| compound | symmetry | measured | method | result |
|---|---|---|---|---|
| Sr5GeP2 | C2/c | - | HSE06 | calculated minimum direct energy gap 0.36 eV; mass density 3.70 g cm⁻³ |
| spinel CdCr2Se4 | Fd-3m | band gap 1.16 eV (20 K) | HSE06 | calculated minimum direct energy gap 1.62 eV |